First-principles data

Compound, Symmetry, Case, Functional, Remark, Result, expt.
CaZn2Ga2N4, Cm, -, r2SCAN meta-GGA, -, lowest optical phonon at the zone centre (negative if imaginary) 96.94 cm⁻¹; mean electronic relative permittivity 6.233; long-wavelength refractive index (mean over directions) 2.497, -
InB3SbAs3, Pm, -, HISS, -, volume 17.6 Å³ per atom, -
CrCo3, Pm-3m, -, DFT (PBEsol), doubtful, spin polarisation near the Fermi level -29.68 %, -
FrNa2AsS4, I-42m, biaxially strained by +0.75% in the (100) plane, PET-MAD-S 1.6 (machine-learned potential), -, volume 29.7 Å³ per atom, -
KNa4CuO2Se, P4/mmm, -, HSE06 hybrid DFT, -, computed band gap 2.84 eV, -
ordered In0.5Ga0.25Al0.25P0.75As0.25, Cm, lattice fixed to that of In2GaAlP3Sb, r2SCAN meta-GGA, without LO-TO splitting, highest zone-center phonon 362 cm⁻¹, -
Ga2Se2S, Cm, -, DFT (PBEsol), -, electron effective mass 0.22 electron masses, -
MgCaO2, R-3m, biaxially strained by -1.6% in the (0001) plane, HSE06 hybrid DFT, -, computed band gap 6.06 eV, -
SnO2, Pnma, -, DFT (PBEsol), -, volume 13.3 Å³ per atom, SnO2 (P42/mnm): volume 11.92 Å³/atom (diffraction)
Rb2NaInBr4, P2/m, -, TASK, -, computed band gap 4.61 eV, -
Hf2NbV5S12, P1, +1.2% biaxial strain in the (001) plane, r2SCAN meta-GGA, without LO-TO splitting, highest zone-center phonon 424 cm⁻¹, -
Rb2CdF4, I4/mmm, biaxially strained by -0.8% in the (001) plane, HSE06 hybrid DFT, -, computed smallest direct gap 7.045 eV, -
ordered CdS0.5Se0.5, I-42d, -, r2SCAN+rVV10, -, formation energy -0.78 eV per atom, -
ordered Cs0.5K0.5BeBr3, Cm, "(100) in-plane biaxial strain of +1.5%, no out-of-plane cell relaxation", HSE06 hybrid DFT, -, computed band gap 5.55 eV, -
HfTi2N2, Immm, at 10 GPa, HSE06 hybrid DFT, -, volume 11.7 Å³ per atom, -
CsSbCl6, R-3, "(0001) in-plane biaxial strain of +2.4%, no out-of-plane cell relaxation", HSE06+BSE, -, binding energy of the lowest direct exciton 2.171 eV; energy of the lowest bright exciton 1.982 eV, -